DFT results

formula; space group; method; a-axis lattice constant [Å]; b [Å]; unit-cell parameter c [Å]; measured
Sr(N3)2 (strontium azide); Fddd; HSE06; 6.122; 11.581; 12.033; a = 6.12, b = 11.546, c = 11.826 Å (single crystal, single-crystal X-ray diffraction, on the paper's own axes)